Simulation summary

HfBaGeCl (space group #160) / revTPSS (remark: doubtful: it includes the strain energy of another functional's geometry) / formation energy from the elements: -0.80 eV atom⁻¹
Al₂Au₂EuK (space group #8) / PET-OMat-S (machine-learned potential) / formation energy from the elements: -0.37 eV atom⁻¹
Sn₂CdMgPbS₅ (space group #38) / PBE / formation energy from the elements: -0.62 eV atom⁻¹
HgCs₂Te (space group #225) / vdW-DF-C09 / formation energy from the elements: -0.91 eV atom⁻¹
TaZrSiN (space group #160) / WC / formation energy from the elements: -1.00 eV atom⁻¹
SnTi₂Ba₃O₉ (space group #25) / PBEsol / formation energy from the elements: -2.95 eV atom⁻¹
ZnPbS₂ (space group #156) / rev-vdW-DF2 / formation energy from the elements: -0.61 eV atom⁻¹
SnNiZr₁₀Sb₄ (space group #97) / PBE / formation energy from the elements: -0.63 eV atom⁻¹
MoSeTe (space group P-6m2) / revPBE (remark: doubtful: it includes the strain energy of another functional's geometry) / formation energy from the elements: -0.40 eV atom⁻¹
CrPS₄ (space group #12) / LDA (remark: doubtful: it includes the strain energy of another functional's geometry) / formation energy from the elements: -0.45 eV atom⁻¹
CuPt-ordered In₂PAs (space group #160) / PBEsol / formation energy from the elements: -0.21 eV atom⁻¹
L10 PtNi (space group #123), spins ferromagnetic / RPBE / formation energy from the elements: -0.11 eV atom⁻¹; vs observed: Pt0.5Ni0.5 (alloy, Fm-3m): formation enthalpy -9.264 kJ/mol, or -0.09601 eV/atom (298 K, solid solution, from solid Pt and Ni)
BiFeMn (space group #189) / AM05 (remark: doubtful: it includes the strain energy of another functional's geometry) / formation energy from the elements: 0.68 eV atom⁻¹
VTiLi₄O₆ (space group #15) / PBE+U / formation energy from the elements: -2.74 eV atom⁻¹
Nb₂Ge (space group #164) / PBEsol / formation energy from the elements: -0.03 eV atom⁻¹
Mn₄SeTe₃ (space group #99) / MS2 (remark: doubtful: it includes the strain energy of another functional's geometry) / formation energy from the elements: -0.39 eV atom⁻¹
GeSiO₄ (space group #143), P3 order with 50% unlike pairs / LAK (remark: doubtful: it includes the strain energy of another functional's geometry) / formation energy from the elements: -2.42 eV atom⁻¹
TiZrO₄ (space group #115) / r2SCAN / formation energy from the elements: -3.45 eV atom⁻¹; vs observed: TiZrO4 (alloy, Pbcn): formation enthalpy -2024 kJ/mol (298.15 K, oxide-melt solution calorimetry)
InBe4Au3 (space group R3) / SCAN (remark: doubtful: it includes the strain energy of another functional's geometry) / formation energy from the elements: -0.16 eV atom⁻¹
HfMoS₄ (space group #65) / PET-OMat-S (machine-learned potential) / formation energy from the elements: -0.86 eV atom⁻¹
ScHfB₂ (space group #26) / PET-MAD-S 1.6 (machine-learned potential) / formation energy from the elements: -0.72 eV atom⁻¹
Al₂SbAs (space group #115) / PBE / formation energy from the elements: -0.29 eV atom⁻¹
CoMnHf (space group #74) / WC (remark: not the ground state; doubtful: it includes the strain energy of another functional's geometry) / formation energy from the elements: -0.35 eV atom⁻¹
PbBa₂Sb₂ (space group #36) / PBEsol / formation energy from the elements: -0.77 eV atom⁻¹
CoPt3Si4 (space group Pm) / LDA (remark: doubtful: it includes the strain energy of another functional's geometry) / formation energy from the elements: -0.72 eV atom⁻¹
Ni₂PrSb₂ (space group #129) / PBE / formation energy from the elements: -0.65 eV atom⁻¹
HgInNaSc (space group #129) / r2SCAN / formation energy from the elements: -0.31 eV atom⁻¹
TiNbWC3 (space group P3m1) / MACE-MPA-0 (machine-learned potential) / formation energy from the elements: -0.48 eV atom⁻¹
Al₂MoB₂ (space group #44) / PBEsol / formation energy from the elements: 0.03 eV atom⁻¹
Co2PtNi (space group Cmmm) / PBEsol / formation energy from the elements: -0.02 eV atom⁻¹
Sn3Si3C4Ge2 (space group P3m1) / PET-MAD-S 1.6 (machine-learned potential) / formation energy from the elements: 0.47 eV atom⁻¹
SnGeTe₂ (space group #227) / PET-OMAD-S (machine-learned potential) / formation energy from the elements: -0.19 eV atom⁻¹